Simulation summary

| Crystal | Symmetry | Case | Functional | Remark | Result | expt. |
|---|---|---|---|---|---|---|
| Ta6Nb2PbSnB8 | Imm2, No. 44 | - | DFT-r2SCAN | - | density 11.86 g/cc; E_hull (compound itself excluded from the hull) 82 meV per atom; cohesive energy 7.15 eV/atom; density of states at the Fermi level 0.25 per eV per atom | - |
| K2Pd3HfSe6 | R-3m, No. 166 | - | DFT-HSE06 | - | calculated energy band gap 1.16 eV | - |
| ScAlF6 | Fm-3m, No. 225 | - | RPA on RPBE's orbitals, for r2SCAN's lowest face | - | surface energy γ (RPA) 0.74 J/m² | - |
| Sr3TaF11 | P21/c, No. 14 | - | DFT-HSE06 | - | calculated energy band gap 7.07 eV | - |
| La4V3SiO16 | P1, No. 1 | - | r2SCAN+U | - | atomic volume 13.8 Å3/atom | - |
| Nb10ZnAl4 | P42/mnm, No. 136 | - | DFT-r2SCAN | - | heat of formation -0.32 eV/atom | - |
| GdGe39SbTe8Se31 | P1, No. 1 | - | DFT-r2SCAN | the magnetic order is undecided | magnetic moment 0.09 μ_B/atom | - |
| ordered In0.2Al0.8N | Cmc21, No. 36 | - | DFT-r2SCAN | - | shear elastic modulus 114 GPa; Young's modulus E 285 GPa | - |
| (001)-oriented Ta9Zn2 surface | P-1, No. 2 | - | DFT-r2SCAN | - | vacuum work function 4.66 eV | - |
| LiBaInS3 | Imm2, No. 44 | - | r2SCAN+rVV10 | - | magnetic moment 0.00 μ_B/atom | - |
| alpha-germanium selenide | Pnma, No. 62 | - | G0W0 with spin-orbit coupling | - | calculated energy band gap 0.45 eV | band gap 1.0 eV (single crystal, optical absorption) |
| La6VO12 | R-3 | - | DFT-r2SCAN | - | magnetic moment 0.05 μ_B/atom | - |
| LuMnN | P4/nmm, No. 129 | neutral N vacancy, nitrogen chemical potential at its upper limit | DFT-r2SCAN | - | ΔEf 4.18 eV | - |
| ordered Cs0.5Na0.5LuTe2 | R-3m, No. 166 | - | r2SCAN+rVV10 | - | shear elastic modulus 21 GPa; Young's modulus E 53 GPa | - |
| monoclinic InGaO3 | C2/m, No. 12 | - | DFT-HSE06 | - | HSE06 conduction-band complexity factor 1; HSE06 conduction-band effective mass in the light-mass direction 0.25 mₑ; maximum eigenvalue of the electron effective mass tensor at the HSE06 level 0.27 mₑ; assured n-type complexity factor calculated with the HSE06 hybrid functional 1; assured DOS mass md* for electrons from HSE06 0.26 mₑ; smallest HSE06 direct gap between the first and second conduction bands near the band edge (up to 5 eV) 3.88 eV | - |
| MgNb3O6 | P6322 | - | DFT-r2SCAN | - | B0 144 GPa | - |
| CsMgAlTe3 | C2/c, No. 15 | - | r2SCAN+rVV10 | - | density 4.20 g/cc; E_hull (compound itself excluded from the hull) 2 meV per atom; cohesive energy 3.32 eV/atom | - |
| K2W4O13 | P-3 | - | DFT-r2SCAN | - | density 6.16 g/cc; E_hull (compound itself excluded from the hull) -7 meV per atom; cohesive energy 6.08 eV/atom | - |
| Ag2NiSiSe4 | P1, No. 1 | - | r2SCAN+rVV10 | - | heat of formation -0.28 eV/atom | - |
| Th2Cr2C3 | C2/m, No. 12 | - | DFT-PBEsol | - | atomic volume 14.1 Å3/atom | - |
| (0001)-oriented BaLa2O4 surface | R-3m, No. 166 | - | r2SCAN+rVV10 | - | surface energy per unit area 0.96 J/m² | - |
| SrLa8Zr7N16 | P-1, No. 2 | - | DFT-r2SCAN | - | shear elastic modulus 106 GPa; Young's modulus E 265 GPa | - |
| scandium aluminate | P63/mmc, No. 194 | - | DFT-r2SCAN | - | density 3.85 g/cc; E_hull (compound itself excluded from the hull) 24 meV per atom; cohesive energy 6.79 eV/atom | ScAlO3 (perovskite, Pnma): density 4.28 g/cm³ |
| antiperovskite Mg3AsN | Pm-3m, No. 221 | - | DFT-r2SCAN | - | heat of formation -0.90 eV/atom | - |